First-principles data

ordered Ga1.5In0.5O3 (R3, rhombohedral) by MACE-MPA-0 (machine-learned potential) => formation energy per atom -1.90 eV atom⁻¹
Pt2Ni2GeSi3 (Pm), +0.8% biaxial strain in the (001) plane by GGA-PBEsol => largest Ni–ligand distance in the first coordination shell 2.913 Å, ε_⊥ (normal to the (001) plane) -0.835 %
indium telluride InTe (P6_3/mmc, hexagonal) by PBE+D3(BJ) => calculated bandgap 0.24 eV; vs experiment: InTe (P63/mmc): band gap = 1.8 eV (film, 2 layers, scanning tunnelling spectroscopy)
intermetallic Co3Cu2 (P3m1, trigonal), -2% (0001) biaxial strain by PET-OMat-S (machine-learned potential) => volume per atom 10.9 Å^3/atom
In2PAs (P3m1) by r²SCAN => formation energy per atom -0.37 eV atom⁻¹
sodium copper niobium oxide NaCuNb2O6 (R3, rhombohedral) by GGA-PBEsol (remark: doubtful) => hole effective mass m_h* harmonically averaged over directions 3.513 m0
intermetallic FeCoNi2 (Pmmm, orthorhombic) by MEAM (force field) (remark: not the ground state) => volume per atom 11.3 Å^3/atom
Pb3TaPO8 (R3m, rhombohedral) by vdW-DF-cx (remark: doubtful: it includes the strain energy of another functional's geometry) => formation energy per atom -2.01 eV atom⁻¹
In2GaAl4P7 (Imm2), +1% biaxial strain in the (001) plane by GGA-PBE => hole effective mass m_h* harmonically averaged over directions 0.383 m0, E(ε) − E(0) 1.524 meV/atom, avg. in-plane stress (+ = tension) 1.109 GPa
1T-SnSe2 by PBE+D3(BJ) => volume per atom 25.6 Å^3/atom; vs experiment: volume = 25.73 Å³/atom (diffraction)
Mg2Co3O5 (I-4m2) by SevenNet-0 (machine-learned potential) => B_0 118 GPa
MoReSe4, sheet, on the lattice of MoReS4 by LDA => average DOS within approximately ±0.2 eV of the Fermi level 0.370 states/eV per atom
niobium carbide NbC (P6_3/mmc, hexagonal) by GGA-PBE => minimum optical phonon frequency ω_min at the Γ point (imaginary modes negative) 235.5 1/cm
potassium scandium titanium oxide KScTi2O6 (Amm2, orthorhombic) by r2SCAN+rVV10 (remark: doubtful: it includes the strain energy of another functional's geometry) => formation energy per atom -3.26 eV atom⁻¹
TiSiO4 (P-421m), on the lattice of GeSiO4 by GGA-PBE => mean nearest-neighbour distance 1.792 Å, ⟨d⟩ from the Ti site to its 6 NNs 1.929 Å
scandium aluminum nitride Sc2AlN3 (C2/m, monoclinic) by GGA-PBEsol => ⟨d⟩ from the Al site to its 6 NNs 2.124 Å